With HSE06, we obtain for nickelous oxide (NiO) (P63mc) a computed smallest direct gap of 2.68 eV. In experiments on NiO (R-3m), the band gap is 4.0 eV (powder, O K-edge x-ray emission and absorption).
With r²SCAN, we obtain for CuPt8Ni3 (C2/m) a formation energy from the elements of -0.12 eV per atom.
With r²SCAN, we obtain for W3Ge (P4/nmm) a modulus of rigidity of 162 GPa and a Young's modulus E of 402 GPa.
Calculations on chalcopyrite In0.5Al0.5As with HSE06 yield a computed smallest direct gap of 1.57 eV and a computed band gap with SOC of 1.47 eV.
With r2SCAN+rVV10, we obtain for Ca3Al2As4 (C2/c) a modulus of rigidity of 35 GPa and a Young's modulus E of 88 GPa.
Calculations on SnNbNi2(331) surface (Fm-3m) (spin-paired calculation) with r²SCAN yield a work function of 4.60 eV.
Calculations on Ga2InSb3 (Cc) with HSE06 yield a computed smallest direct gap of 0.65 eV and a computed band gap with SOC of 0.40 eV.
Calculations on BeZr2B3 (Cmmm) with a learned potential, on a structure that the potential relaxed and DFT didn't yield a volume of the MLFF-optimized structure without DFT optimization of 10.79 Å³ per atom, an energy of formation ΔEf from a machine-learned interatomic potential at the geometry optimized with that potential rather than DFT of -0.843 eV per atom and a MLIP energy above competing phases (MLIP-relaxed structure, no DFT relaxation) of 38 meV per atom.
Calculations on Sr2La2As3 (R-3m) with r2SCAN+rVV10 yield a volumetric mass density of 4.67 g/cm³, an energy relative to the most stable decomposition products of 60 meV per atom, an E_coh of 4.56 eV per atom and a N(EF) of 0.12 per eV per atom.
With r²SCAN, we obtain for RhAlCaO4(111) surface (Pnma) (remark: may be polar) a specific surface energy of 1.96 J/m^2.
With LDA, we obtain for Mn2TiSi4O12 (P-1) (compare: mixture) a LDA equilibrium volume of 11.77 Å³ per atom, an E_form calculated within the LDA of -2.737 eV per atom and a maximum local magnetic moment (LDA) of 3.66 μB.
With r²SCAN, we obtain for B25C6N25 (Imm2) a computed Eg of 2.28 eV.
Calculations on RaPbS2 (P21/c) with r²SCAN yield a computed Eg of 2.12 eV.
Calculations on AlGaSc2O6 (R3m) with HSE06+D3 yield a computed Eg of 5.18 eV.
With r2SCAN+rVV10, we obtain for CdAg2SiTe3Se (Cm) a volumetric mass density of 5.77 g/cm³, an energy relative to the most stable decomposition products of 41 meV per atom and an E_coh of 3.07 eV per atom.
With r²SCAN, we obtain for tricalcium tellurate (Ca3TeO6) (P-31c) an electron polaron level depth (E_CBM − ε_pol) of 2.03 eV, an EST (electron) of 0.51 eV and an EST (electron localised on a metal or metalloid) of 0.51 eV.
Calculations on IrCo3(30-31) surface (P63/mmc) with r²SCAN yield a specific surface energy of 2.45 J/m^2.
Calculations on Cs2Ga7Te (R-3m) with r2SCAN+rVV10 yield a formation energy from the elements of -0.39 eV per atom.
With r²SCAN, we obtain for Ni2Ti2Hf (C2/m) a volumetric mass density of 8.41 g/cm³, an energy relative to the most stable decomposition products of 67 meV per atom, an E_coh of 5.31 eV per atom and a N(EF) of 0.91 per eV per atom.
Calculations on cobalt(II) metasilicate (CoSiO3) (R-3) with r2SCAN+U yield a formation energy from the elements of -2.30 eV per atom.
Calculations on Cu3Ge5P6 (I-43m) with r2SCAN+rVV10, with faces that a learned potential relaxed and DFT didn't yield a 5 nm particle formation energy from slabs optimized with a machine learning potential rather than DFT of 0.117 eV per atom.
Calculations on Be2ZnN2(01-13) surface (P-3m1) with r²SCAN yield a specific surface energy of 1.17 J/m^2.
Calculations on Pd2NiTe2(001) surface (C2) (sites: 1) with RPA, on RPBE's structures yield an E_ads^RPA(OH) of 0.99 eV.
Calculations on Sn2KI4Br (P21/c) with r²SCAN yield a volumetric mass density of 4.47 g/cm³, an energy relative to the most stable decomposition products of 24 meV per atom and an E_coh of 2.59 eV per atom.